{"compound": "L10-ordered MnGa", "system": "(1 0 1) facet, thickness t = 8.7 Å", "method": "PBE+rVV10L", "net moment [μB/atom]": 1.41}
{"compound": "GeSiO4", "space_group": "P21/c, monoclinic", "system": "(0 0 1) facet, thickness t = 9.4 Å", "method": "PW91", "calculated band gap [eV]": 2.39}
{"compound": "B2 ScAl", "system": "(1 1 0) facet, thickness t = 16.6 Å", "method": "GGA-PBEsol", "density of states within about 0.2 eV of the Fermi level [states/eV per atom]": 0.559}
{"compound": "scandium indium nitride Sc2InN3", "space_group": "Immm, orthorhombic", "system": "(0 0 1) facet, thickness t = 19.2 Å", "method": "GGA-PBE", "electron affinity [eV]": 3.22}
{"compound": "A15 Ti3Ir", "space_group": "Pm-3n, cubic", "system": "Pt_Ir defect, 1 of 8 replaced", "method": "GGA-PBE", "substitution energy [eV]": -0.30}
{"compound": "NiAs2", "space_group": "P-1", "system": "neutral Ni vacancy, 30-atom cell, Ni-rich", "method": "GGA-PBEsol", "defect formation energy [eV]": 1.67}
{"compound": "Ga2Al4PAs5", "space_group": "P3m1, trigonal", "system": "Ge_As defect (site 5 of 5), 1 of 15 replaced", "method": "GGA-PBE", "calculated widest gap near the Fermi level [eV]": 0.884, "calculated gap between filled and empty levels [eV]": 0.000}
{"compound": "palladium nickel indium antimonide PdNiInSb", "space_group": "Pmn21, orthorhombic", "system": "(1 0 0) facet, thickness t = 7.3 Å", "method": "GGA-PBEsol", "surface energy [J/m2]": 1.18}
{"compound": "SnGeSTe", "space_group": "Cm, monoclinic", "system": "(0 1 0) facet, thickness t = 8.4 Å", "method": "GGA-PBEsol", "remark": "doubtful: it includes the strain energy of another functional's geometry", "surface energy [J/m2]": 0.34}
{"compound": "γ′-TiCo3", "system": "(1 1 1) facet, thickness t = 6.1 Å", "method": "GGA-PBEsol", "work function [eV]": 4.91}
{"compound": "alpha-GeSe", "system": "2D sheet, 2 ML", "experimental value": "GeSe (orthorhombic (GeS-type, Pnma)): ionisation energy 5.47 eV (photoemission)", "method": "DFT-LDA", "ionization energy [eV]": 4.44}
{"compound": "intermetallic CrAu4", "space_group": "I4/m, tetragonal", "system": "(1 1 0) facet, thickness t = 13.8 Å", "method": "GGA-PBEsol", "net moment [μB/atom]": 0.81}
{"compound": "C14 HfAl2", "system": "Zr_Hf defect, 1 of 12 replaced", "method": "DFT-LDA", "density of states within about 0.4 eV of the Fermi level [states/eV per atom]": 0.364}
{"compound": "magnesium cadmium zinc oxide MgCdZnO3", "space_group": "P3m1, trigonal", "system": "(11-20) facet, thickness t = 7.8 Å", "method": "r²SCAN", "electron affinity [eV]": 4.63}
{"compound": "Bi2Sb4Te9", "system": "Vac_Te[0] defect (site 8 of 9) in a sheet, supercell of 30 atoms", "method": "DFT-LDA", "electron affinity [eV]": 4.64}
{"compound": "SrCu2Ge2", "space_group": "I4/mmm", "experimental value": "a = 4.28, c = 10.31 Å", "method": "GGA-PBEsol", "lattice constant a [Å]": 4.219, "lattice constant c [Å]": 10.18, "density [g/cm³]": 6.600, "mean distance to the nearest neighbour [Å]": 2.613, "shortest distance between two atoms [Å]": 2.454}